DFT results

formula	symmetry	case	theory	remark	result	measured
OSeZn₂	I-42d, tetragonal	-	Boltzmann equation in r2SCAN	-	r2SCAN BTE coherent share of κ_lat at room temperature 1.43 %; r2SCAN Boltzmann-transport lattice thermal conductivity anisotropy (highest/lowest direction) at room temperature 1.13; lattice contribution to the thermal conductivity along the least conducting axis at room temperature, calculated by solving the BTE with the r²SCAN functional 10.82 W m-1 K-1; ⟨Γ/ω⟩ (phonon BTE, r2SCAN, 300 K) 1.04 %; orientationally averaged κ_lat at room temperature from r2SCAN 11.3 W m-1 K-1	-
BaNd₂S₅Zn	I4/mcm, tetragonal	temperature: 300, mass of: Ba, mass: 40.0	Boltzmann equation in r2SCAN, with Ba's mass set to 40	-	κl,avg (300 K, BTE, r2SCAN, mass of one element modified) 1.60 W m-1 K-1; maximum directional κL at room temperature from the r2SCAN phonon Boltzmann transport equation with one element's mass modified 1.60 W m-1 K-1; lattice thermal conductivity along the least conductive direction at room temperature (BTE, r2SCAN, one element's atomic mass modified) 1.60 W m-1 K-1; lattice thermal conductivity anisotropy κ_max/κ_min at room temperature with one element's mass changed (BTE, r2SCAN) 1.00; isotopically pure average lattice thermal conductivity at room temperature (r2SCAN, BTE, one element's mass changed) 1.61 W m-1 K-1; mean phonon Γ/ω at room temperature (r2SCAN BTE, atomic mass of one species altered) 3.10 %	-
InO₉Ta₃	P2₁/m, monoclinic	-	r2SCAN+rVV10	-	net magnetic moment μ 0.00 μB/atom	-
Ag₂GeMgTe₄	I-42m, tetragonal	-	r²SCAN	-	D_calc 5.34 g cm⁻³; energy relative to the most stable decomposition products 15 meV atom⁻¹; cohesive energy 2.87 eV per atom	-
Cd₂HgTe₃	Imm2, orthorhombic	-	HSE06+D3	-	net magnetic moment μ 0.00 μB/atom	-
rocksalt barium telluride	Fm-3m, cubic	-	r²SCAN	-	lattice thermal conductivity along the most conductive direction at room temperature (BTE, r2SCAN) 8.32 W m-1 K-1; proportion of κ_lat remaining with grain-boundary scattering in 50 nm grains at room temperature (r²SCAN meta-GGA) 54.4 %	-
magnesium indium telluride (MgIn₂Te₄)	I-4, tetragonal	-	r2SCAN+rVV10 with the gap of HSE06, with independent particles	-	largest principal refractive index at 1550 nm 2.82	-
scandium hydroxide (Sc(OH)₃)	R-3, rhombohedral	-	HSE06, on the structure from r2SCAN	-	HSE06 electronic dielectric constant 2.92	-
BaZnOTe	P3m1	-	r²SCAN	-	ΔHf -1.83 eV per atom	-
Cu₂S₃	Fdd2, orthorhombic	(1 2 0) surface plane	r2SCAN+rVV10	may be polar	surface energy γ 0.48 J/m2	-
molybdenum tribromide (MoBr₃)	P6₃/mcm, hexagonal	-	r2SCAN+U+rVV10	-	D_calc 4.66 g cm⁻³; energy relative to the most stable decomposition products 31 meV atom⁻¹	density = 4.89 g/cm³ (hexagonal, 298 K)
Pb3Bi	Pm-3m	-	r2SCAN+rVV10	-	V/N 30.9 A^3/atom	-
GeSc₄Te₃	Cmmm, orthorhombic	-	r²SCAN	-	D_calc 5.38 g cm⁻³; energy relative to the most stable decomposition products 16 meV atom⁻¹; density of states at the Fermi level 0.48 per eV per atom	-
N₃Sr₃W	P6₃/m, hexagonal	(0001) surface plane	r²SCAN	-	VBM depth below vacuum 2.42 eV	-
AgAl₃As₂Te₂	P-4m2, tetragonal	temperature: 300	Boltzmann equation in PBEsol	-	isotropic average of κph at room temperature from the Peierls-Boltzmann equation at the PBEsol level 3.10 W m-1 K-1; PBEsol Boltzmann-transport lattice thermal conductivity κl along the lowest-κ direction at room temperature 1.41 W m-1 K-1; lattice thermal conductivity anisotropy κ_max/κ_min at room temperature (PBEsol, BTE) 2.79; mean frequency-normalised phonon broadening at room temperature from Boltzmann transport with the PBEsol functional 2.04 %; fraction of lattice thermal conductivity due to wave-like tunneling at room temperature from the Boltzmann transport equation with PBEsol 2.77 %	-
yttrium orthoaluminate (YAlO₃)	Pnma, orthorhombic	-	r²SCAN	-	r2SCAN-calculated ε_inf 3.84	electronic permittivity = 3.625 (orthorhombic distorted perovskite (Pbnm), single crystal, along b, 300 K, spectroscopic ellipsometry)
Sr2CuO2Cl	R-3m	temperature: 300, mass of: Cu, mass: 39.3	Boltzmann equation in r2SCAN, with Cu's mass set to 39.3	-	relative coherence contribution to the lattice thermal conductivity at room temperature (BTE, r2SCAN, one element's mass changed) 2.00 %; Γ_4ph/Γ_total of heat-carrying phonons at room temperature (r2SCAN, BTE, mass of one element changed) 14.0 %; Λ50 at room temperature (phonon BTE, r2SCAN, mass of one element changed) 19.2 nm; a-axis lattice thermal conductivity κ_lat at room temperature with mass substitution on one element (r2SCAN, phonon BTE) 5.63 W m-1 K-1; phonon thermal conductivity along the b axis at room temperature from r²SCAN Boltzmann transport calculations with the mass of one atomic species modified 5.63 W m-1 K-1; lattice thermal conductivity along the c axis at room temperature (BTE, r2SCAN, one element's mass modified) 4.32 W m-1 K-1	-
Bi₄Ce₃Pt₃	I-43d, cubic	non-spin-polarized	r²SCAN	-	D_calc 12.17 g cm⁻³; cohesive energy 4.77 eV per atom	-
LiNaS	P4/nmm, tetragonal	-	HSE06+D3	-	calculated band gap 4.71 eV	-
AlZn₂Zr₂	I4/mmm, tetragonal	-	r²SCAN	-	V/N 17.7 A^3/atom	-
paraelectric tin thiohypodiphosphate	-	-	phonons at Γ and the response to a field (r2SCAN+rVV10)	-	static dielectric constant used in AMSET 45.3; effective POP energy 19 meV	-
Zn2SnS4	I-42m	-	evGW0 from r2SCAN	-	Eg^dir (evGW₀) 3.38 eV	-
Ruddlesden-Popper Ca₃O₇Ti₂	-	-	Boltzmann equation in r2SCAN	-	r2SCAN BTE coherent share of κ_lat at room temperature 31.91 %; r2SCAN Boltzmann-transport lattice thermal conductivity anisotropy (highest/lowest direction) at room temperature 1.09; lattice contribution to the thermal conductivity along the least conducting axis at room temperature, calculated by solving the BTE with the r²SCAN functional 3.32 W m-1 K-1; mode-averaged phonon linewidth normalized by frequency at room temperature with the r2SCAN meta-GGA 3.8 %; average lattice thermal conductivity at room temperature from the Boltzmann transport equation with r2SCAN 3.50 W m-1 K-1	-
double perovskite lanthanum magnesium titanate	-	-	Boltzmann equation in the hybrid HSE06	-	ratio of coherences' conductivity κC to total lattice thermal conductivity at room temperature (Boltzmann equation, HSE06) 12.45 %; ratio of maximum to minimum directional lattice thermal conductivity at room temperature from the Boltzmann transport equation with HSE06 1.26; smallest principal value of the lattice thermal conductivity tensor at room temperature (HSE06) 3.86 W m-1 K-1; avg. phonon linewidth/frequency (300 K, BTE, HSE06) 3.12 %; average lattice thermal conductivity at room temperature from the Boltzmann transport equation (HSE06) 4.36 W m-1 K-1	-